Calculated properties

| Formula | Space group | Theory | Remark | Result |
|---|---|---|---|---|
| SrHfO3 | Pnma | PBEsol ΔSCF, scaled to measurement | - | estimated position of the lowest-energy 4f–5d absorption of trivalent cerium 4.18 eV |
| Al₂Cu₄Ti₃ | P3̄m1 | DFT-r2SCAN | - | formation enthalpy -0.3 eV per atom |
| AlMn₅Rh₆ | Cmmm | DFT-r2SCAN | - | formation enthalpy -0.6 eV per atom |
| Ni₂PtSi | P4/mbm | DFT-r2SCAN | - | net magnetization 0.0 μB/atom |
| TiNi3Al2 | P-3m1 | r2SCAN+rVV10 | - | modulus of rigidity 80 GPa; tensile modulus 210 GPa |
| In₃₁OsS₃₂Te₁₆ | Cm | r2SCAN+rVV10 | the magnetic order is undecided | net magnetization 0.0 μB/atom |
| Br₂SeSn₂ | R3̄m | optB86b-vdW | - | crystal density 5.08 g/cm³; signed distance to the hull of all other phases (positive above) 32 meV/atom |
| Ba₃NaO₆Sb | R3̄c | DFT-r2SCAN | - | crystal density 5.94 g/cm³; signed distance to the hull of all other phases (positive above) -104 meV/atom; atomization energy per atom 4.96 eV per atom |